First-principles data

formula & space group & case & observed & method & remark & highest phonon wavenumber at q = 0 (without LO–TO splitting) [1/cm] \\
\hline
Hg2PbMgS4 & Cm, monoclinic & - & - & r2SCAN meta-GGA & without LO-TO splitting & 367 \\
GaInCu2Te4 & I-42m, tetragonal & - & - & DFT-LDA & without LO-TO splitting & 222 \\
Ti2Ag & I4/mmm & +2% uniaxial strain along [100], other dimensions held & - & DFT (PBEsol) & without LO-TO splitting & 289 \\
Pt10RhIr & C2/m, monoclinic & +4.5% equibiaxial strain in (001) & - & r2SCAN meta-GGA & without LO-TO splitting & 186 \\
BaO & P63/mmc, hexagonal & - & BaO (Fm-3m): highest zone-centre phonon = 146 cm⁻¹ (infrared TO mode) & DFT-LDA & without LO-TO splitting & 278 \\
cristobalite-type BAsO4 & I-4 & +1.2% biaxial strain in the (110) plane & - & PET-MAD-S 1.6 (machine-learned potential) & without LO-TO splitting & 965 \\
Ir2Cu & P-3m1, trigonal & - & - & HSE06 hybrid DFT & without LO-TO splitting & 236 \\
Hg2Mg2Se3Te & R3m, rhombohedral & +2% equibiaxial strain in (11-20) & - & r2SCAN meta-GGA & without LO-TO splitting & 303 \\